First-principles data

Crystal	Symmetry	System	Theory	Remark	Volume [Å³ per atom]	measured
GaBP2	P3m1	-	MS2	-	16.0	-
Ni12AlP3	P4/mmm	at 3 GPa	r²SCAN+rVV10	-	10.2	-
simple cubic Bi	-	-	DFT-LDA	-	32.8	Bi (R-3m): volume 35.38 Å³/atom (diffraction)
TaPd3TeSe7	Pm	-	rVV10	-	22.9	-
AuCu5	Pmmn	-1.5% uniaxial strain along [001]	PET-OMat-S (machine-learned potential)	-	12.8	-
NbCoNiAl	F-43m	-	SevenNet-l3i5 (machine-learned potential)	-	13.3	-
ScPo	P63/mmc	-	rev-vdW-DF2	-	28.1	volume 26.50 Å³/atom (diffraction)
Mg3Cd2S3Se2	Imm2	-1.6% biaxial strain in the (010) plane	PET-MAD-S 1.6+D3(BJ) (machine-learned potential)	-	24.2	-
CdGeAl2O5	P3m1	-	rev-vdW-DF2	-	11.3	-
Pb2GeSiP4	I-4	-	r2SCAN meta-GGA	-	23.2	-
CGa4F6O	R3m	at 1 GPa	PET-MAD-S 1.6+D3(BJ) (machine-learned potential)	-	17.0	-
Ni5Sn	P-62m	-	PET-OMat-S (machine-learned potential)	-	12.2	-
α-Bi2SeO5	-	-	optPBE-vdW	-	16.6	volume 15.91 Å³/atom (293 K, diffraction)
Co4Ti6Si3Ge3	Amm2	-	r2SCAN meta-GGA	-	13.9	-
FeMn2Ba3O9	P3m1	+0.75% biaxial strain in the (0001) plane	DFT (PBEsol)	-	11.9	-
LaLiCu2Ni2	P-3m1	+1% biaxial strain in the (10-10) plane	PET-MAD-S 1.6 (machine-learned potential)	-	15.9	-
CsCo2Se2	I4/mmm	-	r2SCAN meta-GGA	doubtful	23.4	-
ZnHgMg3S5	R3m	-	r2SCAN meta-GGA	-	22.6	-
Cd2BeSeTe2	Imm2	-	DFT (PBEsol)	-	27.5	-
AuPt	R-3m	-	DFT-LDA	-	15.7	-
Ni5Pd4CoFe	Cm	+1.5% biaxial strain in the (001) plane	r2SCAN meta-GGA	-	12.6	-
Rh2CrTe4	C2/m	-	SevenNet-0 (machine-learned potential)	-	23.6	-
SrAuGe2	Cmcm	-1% biaxial strain in the (001) plane	r2SCAN meta-GGA	-	22.8	-
In4HgSb4Se	R3m	+0.8% uniaxial strain along [11-20]	DFT (PBEsol)	-	33.7	-